DFT results

| formula | symmetry | system | theory | result | measured |
|---|---|---|---|---|---|
| Zr2Ti2CrN5 | Immm | +4.5% axial strain in the [100] direction | PBEsol | lattice parameter along the a axis 3.217 Å; unit-cell edge length b 4.336 Å; unit cell dimension c 15.13 Å; D_calc 6.298 g/cm3; average distance from each atom to its closest neighbor 2.152 Å; shortest center-to-vertex distance in the Cr coordination polyhedron 2.168 Å | - |
| Cu2SnGeO6 | R3 | under 4 GPa pressure | PBE+D3(BJ) | computed electronic band gap 0.0 eV | - |
| cubic NbN | - | using the ZrN cell parameters | PBEsol | density of states within about 0.2 eV of the Fermi energy 0.534 states/eV per atom; Voigt–Reuss–Hill shear modulus 98.18 GPa; modulus of elasticity (Hill average) 251.4 GPa; elastic tensor component C11 395.2 GPa; elastic tensor component C12 88.59 GPa; elastic tensor component C44 72.28 GPa | unstrained NbN (Fm-3m): shear modulus = 165 GPa (Voigt average of elastic constants measured by neutron scattering), Young's modulus = 400 GPa (sound velocity), C11 = 608 GPa (295 K, neutron scattering), C12 = 134 GPa (295 K, neutron scattering), C44 = 117 GPa (295 K, neutron scattering) |
| pyrite-type RuS2 | - | - | GW (G0W0@PBEsol) | computed E_g^dir 0.781 eV | smallest direct gap = 1.85 eV |
| Co2RhNiP2 | P-62m | +2% uniaxial strain along [0001] | r2SCAN | maximum atom-resolved spin moment 0.957 Bohr magnetons | - |
| TaAs | P-6m2 | +3% biaxial strain in the (0001) plane | LDA | density of states within about 0.2 eV of the Fermi energy 0.169 states/eV per atom; mean Fermi velocity ⟨v_F⟩ 3.866 10⁵ m/s; strain energy per atom 22.80 meV/atom; half-trace of the in-plane stress tensor (compression negative) 7.173 GPa | - |
| β-HgS | F-43m | - | PBE+D3 | cell volume per atom 25 A^3/atom | volume = 25.05 Å³/atom (diffraction) |
| LaLuAl2O6 | R32 | - | r2SCAN | lattice parameter along the a axis 5.303 Å; unit cell dimension c 12.86 Å; D_calc 7.378 g/cm3; average distance from each atom to its closest neighbor 1.980 Å; shortest center-to-vertex distance in the O coordination polyhedron 1.884 Å; longest center-to-vertex distance in the O coordination polyhedron 1.915 Å | - |
| BaWO4 | I41/a | at 6 GPa | r²SCAN+rVV10 | cell volume per atom 15 A^3/atom | - |
| In2BAs3 | P3m1 | (0001) in-plane biaxial strain of +3% | PET-OMAD-S (machine-learned potential) | strain energy per atom 13.87 meV/atom; half-trace of the in-plane stress tensor (compression negative) 3.060 GPa | - |
| Cu2Ga2S3Se | C2 | - | PBE+D4+U | cell volume per atom 19 A^3/atom | - |
| Ga4AlAs5 | Cm | +2% uniaxial strain along [010] | GFN1-xTB (tight binding) | cell volume per atom 24 A^3/atom | - |
| TaMoS4 | Cm | (100)-plane biaxial strain: +1.5%, cell clamped out of plane | PW91 | density of states within about 0.2 eV of the Fermi energy 0.440 states/eV per atom | - |
| Au2PdIn | Pmmm | - | PBEsol | lowest optical-branch frequency at the BZ center (negative for an imaginary mode) 74.66 cm-1 | - |
| Ti3CoNi4Si4 | Pm | - | PET-OMat-S (machine-learned potential) | Voigt–Reuss–Hill shear modulus 71.91 GPa; modulus of elasticity (Hill average) 189.4 GPa; Poisson's ratio from the Hill-averaged bulk and shear moduli 0.317; polycrystalline longitudinal sound velocity 6.683 km/s; transverse sound velocity v_t of the polycrystalline aggregate 3.461 km/s; Θ_D (elastic) 494.7 K | - |
| Cu2WS2Se2 | - | sheet, +1.6% biaxial strain in its plane | LDA | electron effective mass m* 1.07 mₑ | - |
| BaPbSn2O6 | Amm2 | +0.5% biaxial strain in the (001) plane | PBEsol | lowest optical-branch frequency at the BZ center (negative for an imaginary mode) -38.39 cm-1 | - |
| HfSn3O6 | P4/mmm | under 2 GPa pressure | HSE06@PBE | computed E_g^dir 2.824 eV | - |
| bcc Fe | - | - | PET-OMat-S (machine-learned potential) | cell volume per atom 11 A^3/atom | volume = 11.78 Å³/atom (298 K, diffraction) |
| Cs2CaSnBr6 | P4/mmm | under 0.5 GPa pressure | PBE | cell volume per atom 39 A^3/atom | - |
| La2ScAlO6 | P4/mmm | under 1.5 GPa pressure | PBE | cell volume per atom 12 A^3/atom | - |
| Mo2SSe3 | P3m1 | (0001) in-plane biaxial strain of +3% | rev-vdW-DF2 | strain energy per atom 23.10 meV/atom; half-trace of the in-plane stress tensor (compression negative) 6.106 GPa | - |
| WAl2 | P63/mmc | - | PBEsol | D_calc 7.497 g/cm3; average distance from each atom to its closest neighbor 2.531 Å; lattice parameter along the a axis 4.297 Å; unit cell dimension c 13.17 Å; ⟨d_NN⟩ (Al site, 3-fold coordination) 2.600 Å | - |
| Eu4Ag3InAs4 | P-6m2 | under 1 GPa pressure | LDA | maximum atom-resolved spin moment 6.560 Bohr magnetons | - |
| Rb2BrI | P4/mmm | - | LDA | cell volume per atom 34 A^3/atom | - |
| Ni4AgZn5 | P4/mmm | -0.75% axial strain in the [110] direction | PBE | strain averaged over the two transverse directions 0.301 % | - |
| TaWMo6 | Pm | (001) in-plane biaxial strain of -1% | EAM (force field) | cell volume per atom 16 A^3/atom | - |
| marcasite-type OsP2 | - | +1.6% axial strain in the [010] direction | HSE03 | computed E_g^dir 1.762 eV | - |
| Ba2SrWO6 | R-3 | -0.5% axial strain in the [0001] direction | PBEsol | computed electronic band gap 3.0 eV | - |
| Ti2SSe3 | P3m1 | - | PBE+D3(BJ) | cell volume per atom 20 A^3/atom | - |
| Fe8Co7Ni | P4/mmm | - | EAM (force field) | cell volume per atom 11 A^3/atom | - |
| Ge11Si | P3m1 | - | PBE | lowest optical-branch frequency at the BZ center (negative for an imaginary mode) 39.26 cm-1 | - |